DFT results

BaAgTeBr [P4/nmm, no. 129] by r2SCAN+rVV10 => formation energy per atom -1.5 eV/atom
HI [P-421c, no. 114] by r2SCAN+rVV10 => formation energy per atom 0.0 eV/atom
Cr4TaN5 [P-6m2] by DFT-r2SCAN => formation energy per atom -0.9 eV/atom
Na2Cr2O7 [C2/m], no spin by DFT-r2SCAN => formation energy per atom -2.0 eV/atom [expt.: Na2Cr2O7 (P-1): formation enthalpy = -1978.6 kJ/mol (298 K)]
Ga2HfS4Cl2 [P-3m1] by r2SCAN+rVV10 => formation energy per atom -1.3 eV/atom
Fe4O5 [Cmcm] by r2SCAN+U => formation energy per atom -1.5 eV/atom
Cu2OF2 [Ibam] by DFT-r2SCAN => formation energy per atom -1.4 eV/atom
LiAu3Te2 [R-3m, no. 166] by r2SCAN+rVV10 => formation energy per atom -0.1 eV/atom
La7Lu [P-6m2] by r2SCAN+rVV10 => formation energy per atom 0.0 eV/atom
Ag2LuScO4 [R-3m] by r2SCAN+rVV10 => formation energy per atom -2.5 eV/atom
BaSbH [Imm2, no. 44] by r2SCAN+rVV10 => formation energy per atom -0.7 eV/atom
ordered AuBr0.5Cl0.5 [P42cm, no. 101] by r2SCAN+rVV10 => formation energy per atom -0.2 eV/atom
Sc2N [R-3m, no. 166] by DFT-r2SCAN => formation energy per atom -1.4 eV/atom
antifluorite Na2O by DFT-r2SCAN => formation energy per atom -1.4 eV/atom [expt.: formation enthalpy = -415.9 kJ/mol (298 K)]
YSbTe4 [P4/nmm, no. 129] by DFT (LDA) => formation energy per atom -0.7 eV/atom
CsBi2ClF6 [C2/m, no. 12] by r2SCAN+rVV10 => formation energy per atom -2.6 eV/atom
Pa2Re3Al9 [Cmcm, no. 63] by DFT-r2SCAN => formation energy per atom -0.4 eV/atom
Nb2B2O7(C2O4) [Cm] by r2SCAN+rVV10 => formation energy per atom -2.2 eV/atom
HgCdAsBr [I212121, no. 24] by DFT-r2SCAN => formation energy per atom -0.4 eV/atom
AgInSe [P4/nmm, no. 129] by r2SCAN+rVV10 => formation energy per atom -0.2 eV/atom
Y3CI4 [C2/m, no. 12] by r2SCAN+rVV10 => formation energy per atom -1.3 eV/atom
Ir2PtBe4 [I4/mmm] by r2SCAN+rVV10 => formation energy per atom -0.7 eV/atom
Ag2Se [P21/c, no. 14] by r2SCAN+rVV10 => formation energy per atom -0.1 eV/atom [expt.: Ag2Se (P212121): formation enthalpy = -0.1476 eV/atom (powder, 298.15 K, EMF of solid-state galvanic cells)]
LuCu2Si2 [I4/mmm, no. 139] by DFT-r2SCAN => formation energy per atom -0.6 eV/atom